First-principles data

HSE06 run on rhombohedral NaCrSe2 (R-3m, #166) finished: calculated band gap = 1.45 eV
r2SCAN run on Sr6In2O (Fm-3m) finished: density = 4.24 g/cm³, energy above competing phases = 54 meV/atom, cohesive energy = 2.96 eV/atom, states at Fermi level = 0.70 per eV per atom
HSE06 run on monoclinic praseodymium phosphate (PrPO4) (P21/c, #14) (remark: 4f levels left out) finished: calculated band gap = 7.49 eV
HSE06 run on monoclinic LaCO (C2/m, #12) finished: calculated least direct gap = 4.49 eV, density = 5.38 g/cm³, energy above competing phases = 46 meV/atom
r²SCAN+U run on La4Co3O9 (Pnma) finished: free energy of adsorbed OH = 0.03 eV, overpotential of oxygen evolution = 0.56 V, free energy of the step from OH to O = 1.43 eV, distance from 1.6 eV of the free energy of the step from OH to O = 0.17 eV
r²SCAN+rVV10 run on ferberite (iron tungstate) (P2/c, #13) finished: density = 7.70 g/cm³, energy above competing phases = -20 meV/atom, cohesive energy = 6.19 eV/atom; vs measured: density 7.52 g/cm³ (ferberite (wolframite type), 298 K, X-ray density, X-ray diffraction)
r²SCAN+rVV10 run on (SF6)(SeF6)7 (R-3), (01-15) surface finished: surface energy = 0.11 J/m²
r2SCAN run on tetragonal Fe13Ir3 (P4/mmm, #123) finished: formation energy = -0.13 eV per atom
r2SCAN run on tetragonal PrIr2Zn4 (P42/mnm, #136) finished: density = 10.93 g/cm³, energy above competing phases = 48 meV/atom, states at Fermi level = 0.37 per eV per atom
G0W0 with spin-orbit coupling run on orthorhombic hafnium titanate (HfTiO4) (P21212, #18) finished: calculated band gap = 4.53 eV; vs measured: HfTiO4 (orthorhombic, Pbcn): optical gap 3.42 eV (nanostructure, nanocrystalline sputtered film, allowed indirect transition, optical transmission)
r2SCAN run on H-phase Ti2CS(10-12) surface finished: surface energy = 2.11 J/m²
PET-MAD, on structures that it relaxed and DFT didn't run on YHf4N6 (Cmcm), (130) surface (remark: on (130), O next to Y, H to N and Y) finished: barrier to splitting adsorbed H2O by a learned potential, which relaxed the structures = 0.00 eV, transition-state energy for splitting H2O by a learned potential, which relaxed the structures = -1.08 eV
r²SCAN+rVV10 run on tetragonal In2BiSe (I41/amd, #141) finished: share of the equilibrium shape on {001} = 24.3 %
HSE06 run on hexagonal CaLa4Si3O13 (P63, #173) finished: calculated band gap = 6.49 eV
HSE06 run on Y2Se3 (Fddd) finished: formation energy = -2.15 eV per atom
HSE06 run on RuBe3Cd4Sn8P16 (I-4) finished: calculated band gap = 0.00 eV
r²SCAN+rVV10 run on hexagonal Ba2Ga3Ge(10-12) surface (P-6m2, #187) finished: surface energy = 0.71 J/m²
HSE06 run on cubic zinc telluride finished: volume = 29.0 Å³ per atom; vs measured: volume 28.08 Å³/atom (diffraction)
r2SCAN run on Ca3In2Ge3O12 (Ia-3d) finished: shear modulus = 62 GPa, Young's modulus = 161 GPa
r2SCAN run on Ba2ZnSe3 (Pnma) finished: binding energy of a hydrogen-like donor = 73.4 meV, orbital radius of a hydrogen-like donor = 7.6 Å, static permittivity that screens a point charge = 13.0
r2SCAN run on tetragonal Sc16MnAl47 (I4/mmm, #139) finished: volume = 17.1 Å³ per atom
HSE06+D3 run on HgCd4Se5 (R3m) finished: calculated least direct gap = 1.02 eV, calculated band gap with spin-orbit coupling = 0.90 eV, density = 6.24 g/cm³, energy above competing phases = 1 meV/atom
RPA on RPBE's orbitals, for r²SCAN's lowest face run on rock-salt barium oxide finished: surface energy by the RPA = 0.46 J/m²
r2SCAN run on monoclinic Hf2ZrO (Cc, #9) finished: volume = 17.4 Å³ per atom
r2SCAN run on WMo3 (Fm-3m), interstitial C (remark: sensitive to the k-mesh) finished: binding energy of one added C atom = -1.61 eV
r2SCAN run on orthorhombic TmVO3(001) surface finished: surface energy = 1.76 J/m²
r2SCAN run on K2P2S6 (Immm) finished: magnetic moment = 0.00 μB per atom
r2SCAN run on cubic K3NaH4 (Pm-3m, #221) finished: calculated band gap = 2.68 eV
the study of doping limits (r²SCAN+rVV10, against HSE06's band edges) run on HgGa4As4S (R3m) finished: n-type doping limit below the conduction-band bottom = 0.03 eV, p-type doping limit above the valence-band top = 0.64 eV, higher doping limit = 0.64 eV
HSE06+D3 run on tetragonal Li2HgSnTe4 (I-42m, #121) finished: calculated least direct gap = 1.36 eV, calculated band gap with spin-orbit coupling = 1.05 eV, density = 5.76 g/cm³, energy above competing phases = 27 meV/atom
r²SCAN+rVV10 run on orthorhombic CsTbMgTe3 (Cmcm, #63) finished: density = 5.21 g/cm³, energy above competing phases = -9 meV/atom
r2SCAN run on tetragonal Hg2GeSe4 (I-4, #82) finished: bulk modulus = 34 GPa